Calculated properties

When monoclinic SrLaAgS3 (space group P21/m) is calculated with r2SCAN+rVV10 shifted to the HSE06 gap, the refractive index along the c axis at 589 nm is 2.60, the n_b(589 nm) is 2.61 and the refractive index at 589 nm normal to the bc plane is 2.70.
When orthorhombic barium orthosilicate (space group Pnma) is calculated with r2SCAN shifted to the HSE06 gap, the refractive index for 589 nm light polarised parallel to the a-axis is 1.83, the n_b(589 nm) is 1.81 and the refractive index along the c axis at 589 nm is 1.81. In experiments on it, the refractive index is 1.81 (at 589 nm, least principal value, immersion) and the refractive index is 1.83 (at 589 nm, greatest principal value, immersion).
When C8H10N4O4S (space group P-1) is calculated with r2SCAN+rVV10 shifted to the HSE06 gap, the refractive index at 589 nm in a direction 20° from the b axis is 1.65, the real part of the refractive index at 589 nm with the electric field 32° off the a axis is 2.00 and the refractive index at 589 nm at 20° to the c axis is 2.17.
We ran r2SCAN+rVV10 shifted to the HSE06 gap on rhombohedral arsenic triiodide (space group R-3) and found that its RI at 589 nm (polarization ⊥ c) is 3.28 and its refractive index along the c axis at 589 nm is 3.08. Experiment gives AsI3 (R-3) a refractive index of 2.59 (D0_5 type, single crystal, in the basal plane) and a refractive index of 2.23 (hexagonal, at 589 nm, along c, approximate).
When triclinic LiMo3O4(PO4)3 (space group P-1) is calculated with r2SCAN+U shifted to the HSE06 gap, the real part of the refractive index at 589 nm with the electric field 26° off the a axis is 1.91, the refractive index at 589 nm at 31° to the c axis is 1.96 and the refractive index at 589 nm in a direction 36° from the b axis is 2.08.
We ran r2SCAN shifted to the HSE06 gap on monoclinic LiPbYS3 (space group C2/m) and found that its refractive index at 589 nm at 3° to the c axis is 2.74, its n_b(589 nm) is 2.94 and its refractive index (589 nm, nearly ⊥ bc plane) is 2.96.
When AgPtRhO4 (space group Imma) is calculated with r2SCAN shifted to the HSE06 gap, the refractive index for 589 nm light polarised parallel to the a-axis is 2.97, the n_b(589 nm) is 3.10 and the refractive index along the c axis at 589 nm is 3.03.
We ran r2SCAN+U shifted to the HSE06 gap on triclinic Mn3TiSb2(PO4)6 (space group P1) and found that its refractive index at 589 nm in a direction 42° from the b axis is 1.91, its refractive index (589 nm, nearly ⊥ bc plane) is 1.95 and its refractive index at 589 nm at 43° to the c axis is 2.46.
We ran r2SCAN shifted to the HSE06 gap with spin–orbit coupling on tetragonal Hf2Ni2GaBi (space group I-42d) and found that its RI at 589 nm (polarization ⊥ c) is 4.49 and its refractive index along the c axis at 589 nm is 4.85.
We ran r2SCAN shifted to the HSE06 gap on monoclinic K2Ni2NpS4 (space group C2/m) and found that its refractive index at 589 nm for light polarized nearly perpendicular to the ab plane is 2.37, its refractive index at 589 nm in a direction 12° from the b axis is 3.72 and its real part of the refractive index at 589 nm with the electric field 11° off the a axis is 5.03.
We ran r2SCAN+rVV10 shifted to the HSE06 gap on Tl2CaGeCl6 (space group R-3) and found that its RI at 589 nm (polarization ⊥ c) is 2.06 and its refractive index along the c axis at 589 nm is 2.02.
When Tl2AgNp3S8 (space group Cm) is calculated with r2SCAN+rVV10 shifted to the HSE06 gap, the n_b(589 nm) is 2.37, the refractive index (589 nm, nearly ⊥ bc plane) is 2.41 and the refractive index at 589 nm at 8° to the c axis is 2.72.
We ran r2SCAN+rVV10 shifted to the HSE06 gap on C16H9ClF3N3O2 (space group Pc) and found that its refractive index (589 nm, nearly ⊥ bc plane) is 1.74, its n_b(589 nm) is 1.81 and its refractive index at 589 nm at 9° to the c axis is 1.92.
We ran r2SCAN shifted to the HSE06 gap on Na3(HSO4)(SO4) (space group P21/c) and found that its refractive index at 589 nm at 47° to the c axis is 1.49, its real part of the refractive index at 589 nm with the electric field 28° off the a axis is 1.50 and its n_b(589 nm) is 1.50. In experiments on it, the refractive index is 1.459 (at 589 nm, least principal value).
When CoMnP4O12 (space group C2/c) is calculated with r2SCAN+U shifted to the HSE06 gap, the real part of the refractive index at 589 nm with the electric field 40° off the a axis is 1.62, the n_b(589 nm) is 1.63 and the refractive index at 589 nm at 11° to the c axis is 1.64.
We ran r2SCAN shifted to the HSE06 gap on LiBaGaO3 (space group Cmcm) and found that its refractive index for 589 nm light polarised parallel to the a-axis is 1.92, its n_b(589 nm) is 1.91 and its refractive index along the c axis at 589 nm is 1.94.